r2SCAN linear response, mean field gives LaFeN2 (I-42d, tetragonal) a mean-field Néel temperature by linear response of 1512 K. HSE06 gives Cs2ZnS2 (Ibam, orthorhombic) a calculated band gap of 3.7 eV. r²SCAN predicts that Li2BeSiO4 (I-42m, tetragonal) has a density of 2.76 g/cm³, an energy above competing phases of 84 meV/atom and a cohesive energy of 5.60 eV/atom. In the lab, Li2BeSiO4 (liberite, Pc) shows a density of 2.69 g/cm³ (from X-ray cell). a learned potential, which relaxed it where DFT didn't gives Ba3Fe3B2O12 (P-62m) a volume, as a learned potential alone relaxes it of 12.17 Å³ per atom, a formation energy, as a learned potential alone relaxes it of -2.296 eV per atom and an energy above rivals, as a learned potential alone relaxes it of 120 meV per atom. r²SCAN gives BaIrSb (I41md) (no spin) a bulk modulus of 76 GPa. r2SCAN+rVV10 predicts that LaFeB (P4/nmm, tetragonal) has a largest atomic moment of 1.84 μB, a magnetisation of 0.00 T, a size of the spin polarisation at Fermi level of 0.0 % and a lead of parallel spins over the best other order of -16 meV per magnetic atom. r²SCAN gives Ti4Ta3V (Im-3m, cubic) a bulk modulus of 118 GPa. r²SCAN predicts that CaPd3Al2 (P6/mmm, hexagonal) has a density of 6.45 g/cm³, an energy above competing phases of -20 meV/atom, a cohesive energy of 4.47 eV/atom and a states at Fermi level of 0.23 per eV per atom. PBE gives CsLaTe4 (P4/nbm, tetragonal) a density of 5.36 g/cm³, an energy above competing phases of -1 meV/atom and a cohesive energy of 3.47 eV/atom. r2SCAN+U gives SrCoO3 (P63/mmc, hexagonal) (remark: the magnetic order is undecided) a largest atomic moment of 0.96 μB, a magnetisation of 0.20 T and a lead of parallel spins over the best other order of 0.0 meV per magnetic atom. When SrCoO3 (cubic perovskite, Pm-3m) is measured, the ordered moment is 2.1 μB (polycrystal, for Co, electrochemical synthesis) and the saturation moment per atom is 0.5 μB. r2SCAN+rVV10 predicts that Ba3UN4 (Fmm2) has a volume of 20 Å³/atom. r2SCAN+rVV10 gives PbCu2O2 (C2/c, monoclinic) a net magnetic moment of 0.0 μB/atom.